First-principles data

ordered Ga0.6Al0.4P0.4As0.6 (space group R3m, #160), (11-20) surface plane, 8.0 Å thick layer by PBE -> mean distance to the nearest neighbour 2.409 Å, distance between the film's outermost nuclei 6.696 Å, shortest distance between two atoms 2.331 Å
MoO2Br2 (space group Cc, #9), 2D form, 2-layer stack by vdW-DF2 -> ionization energy 6.81 eV
ordered Zn0.5Cd0.5S0.25Se0.25Te0.5 (space group Pm, #6) by r²SCAN (remark: doubtful: it includes the strain energy of another functional's geometry) -> energy of formation -0.64 eV/atom
Bi3SbTe6 (space group Pm, #6), 2D form, thickness 1 layer by PBEsol+D3(BJ) (remark: doubtful: it includes the strain energy of another functional's geometry) -> energy of formation -0.02 eV/atom
MoP (space group P-6m2, #187), (11-20) surface plane, 6.5 Å thick layer by rev-vdW-DF2 (remark: doubtful: it includes the strain energy of another functional's geometry) -> surface energy 2.67 J/m2
Ni3Co2 (space group Immm, #71) by PBEsol -> lattice constant a 2.436 Å, lattice constant b 3.474 Å, lattice constant c 12.24 Å, density 9.423 g/cm³, mean distance to the nearest neighbour 2.429 Å, shortest distance between two atoms 2.427 Å; vs experiment: Co0.4Ni0.6 (alloy, Fm-3m): density 9 g/cm³ (film, electrodeposited)
MgCd4ZnSe6 (space group Pm), Sb substituting for Se (site 2 of 6), 1 in 12 by PBEsol+D3(BJ) (remark: doubtful: the moment doesn't fit the electron count, so bands are partly filled on this k-mesh) -> net spin moment of the cell 0.553 μB, largest spin moment on one atom 0.246 μB
W2SSe3 (space group P3m1), neutral Se vacancy (site 2 of 3), 24-atom cell, from the pure elements by LDA (remark: doubtful: it includes the strain energy of another functional's geometry) -> defect formation energy 3.35 eV
ordered Sc0.25In0.25Al0.5N (space group Pm, #6) by GW (G₀W₀@PBEsol) -> calculated band gap 3.26 eV
CrB-type MoB by PBEsol -> lattice constant a 3.132 Å, lattice constant b 8.455 Å, lattice constant c 3.068 Å, density 8.727 g/cm³, mean distance to the nearest neighbour 2.073 Å, shortest distance between two atoms 1.840 Å; vs experiment: a = 3.142, b = 8.496, c = 3.072 Å (on the paper's own axes), density 8.4 g/cm³ (β)
zeta′-SnAu5 (space group R32, #155) by LDA (remark: doubtful) -> density of states within about 0.4 eV of the Fermi level 0.245 states/eV per atom
Ga3InAl2Sb6 (space group Cm, #8), (010) surface plane, 13.1 Å thick layer by LAK -> electron affinity 3.84 eV
orthorhombic PtSi, (001) surface plane, 5.9 Å thick layer by r²SCAN (remark: doubtful: it includes the strain energy of another functional's geometry) -> surface energy 1.58 J/m2
3C-Ag, (111) surface plane, 9.6 Å thick layer by PBE -> density of states within about 0.2 eV of the Fermi level 0.309 states/eV per atom
ordered Hf0.5Ti0.5N (space group P4/mmm, #123) by rev-vdW-DF2 -> energy of formation -2.01 eV/atom
B4 MgO, (10-10) surface plane, 8.6 Å thick layer by HSE06@PBE -> calculated smallest direct gap 4.615 eV; vs experiment: bulk MgO (Fm-3m): band gap 7.8 eV
TaScGe4 (space group F222, #22), (110) surface plane, 8.9 Å thick layer by PBE -> surface energy 1.44 J/m2
Mo2WSi6 (space group C222, #21), (001) surface plane, 19.7 Å thick layer by PBEsol -> work function 4.28 eV
CdPbTe2, neutral Te-on-Cd antisite (Te_Cd) in a sheet, 36-atom supercell, referenced to the pure elements by PBE+D3(BJ) (remark: doubtful: it includes the strain energy of another functional's geometry) -> defect formation energy 1.14 eV
Mg3ZnGe4O12 (space group C2) by rigid-ion Morse (force field) -> bulk modulus 62 GPa
HfZrN2 (space group P-6m2) by PET-OMat-S (machine-learned potential) -> energy of formation -1.77 eV/atom
GaLiS2 (space group P3m1, #156) by PBE (remark: doubtful: it includes the strain energy of another functional's geometry) -> energy of formation -0.91 eV/atom
NaNbCl6 (space group P21/c) by r²SCAN+D3(BJ) -> volume 25.3 Å³/atom; vs experiment: volume 26.04 Å³/atom (diffraction)
Sc2In2AlN5 (space group Imm2) by PBE -> mean electron mass 0.47 m_e
ordered Rb0.5K1.5HgO2 (space group Amm2, #38) by MACE-MPA-0 (machine-learned potential) -> transverse speed of sound in a polycrystal 1.786 km/s, elastic Debye temperature 206.8 K
SnZrSrBaO6 (space group P42/mmc, #131) by HSEsol -> calculated band gap 5.19 eV
RuMnP2 (space group Pmc21, #26), (010) surface plane, 6.1 Å thick layer by PBE -> density of states within about 0.2 eV of the Fermi level 0.817 states/eV per atom, spin polarisation near the Fermi level -11.06 %, largest spin moment on one atom 1.281 μB
IrGe (space group Pnma, #62), (001) surface plane, 6.3 Å thick layer by PBEsol (remark: doubtful: the average over energy may be far from the value at the Fermi level itself, and can even change the other way) -> density of states within about 0.2 eV of the Fermi level 0.444 states/eV per atom
NbScP2Br2 (space group Pm, #6), 2D form, thickness 1 layer by GLLB-SC -> calculated band gap 1.96 eV
WSiO4 (space group I41md, #109) by MACE-MPA-0 (machine-learned potential) -> volume 10.2 Å³/atom
MnSrSbF (space group P4/nmm, #129), Zn substitutional on Mn (Zn_Mn), 1 out of 8 by PBE+U -> net spin moment of the cell 5 μB, largest spin moment on one atom 4.563 μB
NiPd (space group R-3m, #166), (11-20) surface plane, 8.1 Å thick layer by MEAM (force field) -> surface energy 1.64 J/m2